First-principles data

[DFT (LDA)] tetragonal NaGa4 in I4/mmm, tetragonal, under uniaxial strain of -0.5% in the [001] direction: volume = 19 A^3/atom [measured: unstrained NaGa4 (I4/mmm): volume 19.96 Å³/atom (diffraction)]
[LAK] tetragonal ordered Sn0.25Si0.25Ge0.5 in P-4m2, tetragonal: ΔEf = 0.1 eV per atom
[DFT-PBE] InGaAsSb in R3m: volume = 30 A^3/atom
[DFT-PBE] Hf2ZrTiO8 in Cm, -1% biaxial strain in the (010) plane: reciprocal of the direction-averaged inverse hole effective mass = 2.796 m0
[DFT-PBE] monoclinic ScCu3In2O6 in C2/m, monoclinic, under uniaxial strain of -1.5% in the [100] direction: volume = 14 A^3/atom
[optB88-vdW] hexagonal Ti2PbC in P63/mmc, hexagonal, ε_biax = +1.5% in the (0001) plane: density of states within about 0.2 eV of the Fermi energy = 0.581 states/eV per atom
[DFT-PBEsol] rhombohedral HgCdSTe in R3m, rhombohedral, ε_biax = +1.5% in the (10-10) plane: a-axis length = 4.321 Å, c lattice constant = 21.79 Å, density ρ = 6.582 g/cm3, average nearest-neighbor distance = 2.620 Å, shortest Te–neighbor distance in the first coordination shell = 2.773 Å, distance from tellurium to the furthest atom in its first coordination sphere = 2.832 Å
[DFT-PBEsol] paraelectric lithium niobate, at a pressure of 10 GPa: a-axis length = 5.089 Å, c lattice constant = 13.37 Å, density ρ = 4.913 g/cm3, average nearest-neighbor distance = 1.901 Å, shortest O–neighbor distance in the first coordination shell = 1.887 Å, distance from oxygen to the furthest atom in its first coordination sphere = 1.957 Å [measured: LiNbO3 (R-3c) at ambient pressure: a = 5.138, c = 13.499 Å (diffraction); LiNbO3 (point group 3m, R3c) at ambient pressure: density 4.7 g/cm³ (single crystal)]
[DFT (r2SCAN)] SrAlGe in P-6m2 (remark: doubtful: the smearing may have much effect on the result): lowest optical phonon frequency at Γ (imaginary shown as negative) = 57.41 1/cm
[DFT-PBEsol] cubic tantalum carbide: a-axis length = 4.439 Å, density ρ = 14.65 g/cm3, average nearest-neighbor distance = 2.220 Å [measured: a = 4.455 Å (face-centred cubic), density 14.48 g/cm³ (theoretical density)]
[DFT-PBE] silicon-XII, ε_biax = -1% in the (0001) plane: volume = 18 A^3/atom [measured: unstrained Si (Fd-3m): volume 20.02 Å³/atom (298 K, diffraction)]
[DFT-PBE] monoclinic Cd2Zn8S8TeSe in Pm, monoclinic, under uniaxial strain of +1.5% in the [100] direction: electron effective mass m* = 0.14 m0
[DFT (r2SCAN)] trigonal Hg2Zn2S3Se in P3m1, trigonal: reciprocal of the direction-averaged inverse hole effective mass = 0.239 m0
[DFT-PBEsol] monoclinic GeZrO4 in Pc, monoclinic: ΔEf = -2.6 eV per atom
[PBEsol+D3+SOC] hexagonal zinc tin nitride (ZnSnN2) in P-6m2, hexagonal: calculated energy band gap = 0.0 eV
[DFT-PBE] tetragonal LuPb2 in I4/mmm, tetragonal: density ρ = 11.30 g/cm3, average nearest-neighbor distance = 3.315 Å, a-axis length = 3.910 Å, c lattice constant = 11.32 Å, average Pb-site bond length (10 nearest neighbors) = 3.441 Å [measured: a = 3.706, c = 13.12 Å (diffraction)]
[DFT-PBE] orthorhombic MgCuP in Pnma, orthorhombic, under +1.8% shear between [001] and [010] (remark: doubtful: the gap is so narrow that the bands may be crossed or inverted): calculated energy band gap = 0.0 eV
[DFT-PBEsol] antiperovskite Fe3PdN: volume = 11 A^3/atom
[HSE06@PBE] hexagonal In2GaAlO6 in P-6m2, hexagonal, under uniaxial strain of +0.75% in the [0001] direction: calculated smallest valence-to-conduction band gap at the same k-point = 3.733 eV
[MACE-MPA-0 (machine-learned potential)] tetragonal BiAlN2 in P4/mmm, tetragonal: volume = 14 A^3/atom
[DFT (r2SCAN)] orthorhombic ruthenium tetraboride (RuB4) in Pnnm, orthorhombic, at a pressure of 8 GPa: calculated energy band gap = 0.0 eV
[PET-OMAD-S (machine-learned potential)] trigonal YScInN3 in P-3m1, trigonal, ordered, space group P-3m1, 33% unlike pairs: Hill shear modulus = 100.3 GPa, Young's modulus E in the Hill approximation = 252.5 GPa, highest zone-center phonon frequency of the computed cell = 602.1 1/cm, E − E(P3m1 ordering) = 0.149 meV/atom
[DFT-PBEsol] tetragonal Zn4SSeTe2 in P-42m, tetragonal: reciprocal of the direction-averaged inverse hole effective mass = 0.207 m0
[PET-OMat-S (machine-learned potential)] tetragonal Ag2Mn2AsSb in P4mm, tetragonal: elastic constant C44 = 5.63 GPa
[DFT-PBE] bcc tungsten: density of states within about 0.2 eV of the Fermi energy = 0.448 states/eV per atom, average Fermi velocity = 7.988 10⁵ m/s, direction-averaged ωp = 7.412 eV, (ρλ)_avg over directions = 8.586 10⁻¹⁶ Ω m² [measured: plasma energy 7 eV (infrared surface-wave interferometry); W (Im-3m): product of resistivity and mean free path 10.1 10⁻¹⁶ Ω m² (film, by Fuchs' model, Fuchs-Sondheimer fit of resistivity against thickness)]
[HSE06@PBE] monoclinic GaAlO3: calculated energy band gap = 4.8 eV [measured: GaAlO3 (alloy, R-3c): band gap 6.45 eV (film, XPS energy-loss onset)]
[PET-OMAD-S (machine-learned potential)] Hg4S2SeTe in Pmmm: volume = 23 A^3/atom
[Tersoff (force field)] 19H-silicon carbide in P3m1, trigonal, ε_biax = +1% in the (10-10) plane: volume = 10 A^3/atom [measured: unstrained SiC (P3m1): volume 10.34 Å³/atom (diffraction)]
[DFT-PBE] trigonal Hf2NbC3 in P-3m1, trigonal, at the lattice parameters of Ta2NbC3: average nearest-neighbor distance = 2.229 Å, average Hf-site bond length (6 nearest neighbors) = 2.256 Å
[DFT-PBE] cubic strontium hexaboride (SrB6) in Pm-3m, cubic: lowest optical phonon frequency at Γ (imaginary shown as negative) = 157.6 1/cm
[DFT (r2SCAN)] MgZnO2 in P-6m2: ΔEf = -2.3 eV per atom
[hybrid DFT (HSE06)] tetragonal PZT 50/50 (Pb2ZrTiO6) in P4/mmm, tetragonal: calculated energy band gap = 2.9 eV